Q: What does r²SCAN+U give for CaF₂ [P3̄1m]?
A: The volume is 15.4 Å3/atom.
When CaF2 (Fm-3m) is measured, the volume is 13.58 Å³/atom (diffraction).

Q: What does r²SCAN+U give for WCrO₄ [I4₁md]?
A: The volume is 10.7 Å3/atom.

Task: estimate the r²SCAN+rVV10 result for Pd₂O₅S [C2/m].
Answer: volume 12.4 Å3/atom

Task: estimate the r2SCAN meta-GGA result for SmN [Fm3̄m].
Answer: volume 16.2 Å3/atom
As measured, it has a volume of 15.89 Å³/atom (diffraction).